monoclinic ordered ZnGa0.5Al0.5 [#12] by r2SCAN+D4 => theoretical band gap 0.00 eV
tetragonal ordered Mg0.5Cd0.5CoNiIn [#115], SL with (m, n) = (1, 1) by HISS => near-Fermi-level density of states (DOS, window half-width ≈ 0.4 eV) 0.262 states/eV per atom, degree of spin polarisation around E_F -4.93 %, maximum spin magnetic moment on a single atom 1.871 Bohr magnetons
tetragonal SrSnN2 [#122] by DFT (r2SCAN) => conduction-band effective mass 0.25 m_0
orthorhombic MnFeCo2Si2 [#26], SL with (m, n) = (1, 1) by optPBE-vdW => near-Fermi-level density of states (DOS, window half-width ≈ 0.4 eV) 0.818 states/eV per atom, degree of spin polarisation around E_F -23.51 %, maximum spin magnetic moment on a single atom 2.659 Bohr magnetons
orthorhombic ordered Mo0.5W0.5Pt2 [#59], SL with (m, n) = (2, 2) by WC => near-Fermi-level density of states (DOS, window half-width ≈ 0.4 eV) 0.560 states/eV per atom
ScInN2 [Pmn21], 2 + 2 superlattice by SevenNet-0 (machine-learned potential) => cell volume per atom 15.4 A^3/atom
tetragonal FeRuSi4 [#123], SL with (m, n) = (1, 1) by PET-OMat-S (machine-learned potential) => elastic constant C44 80.72 GPa, Hill-averaged Poisson ratio 0.262, polycrystalline longitudinal elastic wave velocity v_l 7.321 km s⁻¹, isotropic aggregate V_S 4.157 km s⁻¹, Debye temperature (elastic) 576.5 K
monoclinic La2S3 [#11] by DFT (r2SCAN) => E_f -2.47 eV/atom [experiment: La2.667S4 (alloy, I-43d): formation enthalpy = -1613 kJ/mol]
orthorhombic MoFe3 [#63] by PET-OMat-S (machine-learned potential) => cell volume per atom 12.4 A^3/atom
Pd2AlGa [P4/mmm], 1 + 1 superlattice by DFT (LDA) => near-Fermi-level density of states (DOS, window half-width ≈ 0.4 eV) 0.356 states/eV per atom, modulus of rigidity (Hill average) 40.28 GPa, modulus of elasticity (Hill average) 112.3 GPa, Hill-averaged Poisson ratio 0.395, polycrystalline longitudinal elastic wave velocity v_l 5.000 km s⁻¹, isotropic aggregate V_S 2.086 km s⁻¹
trigonal ordered K0.5Na0.5CuTe [#164] by DFT (r2SCAN) => cell volume per atom 26.1 A^3/atom
tetragonal MgSnSe2 [#123], SL with (m, n) = (1, 1) by DFT (PBEsol) => density ρ 5.279 g/cm^3, average nearest-neighbor distance 2.866 angstrom, cell parameter a 4.064 angstrom, c lattice constant 5.732 angstrom, mean bond length at the Sn site for 6-fold coordination 2.871 angstrom, mean bond length at the Mg site for 6-fold coordination 2.871 angstrom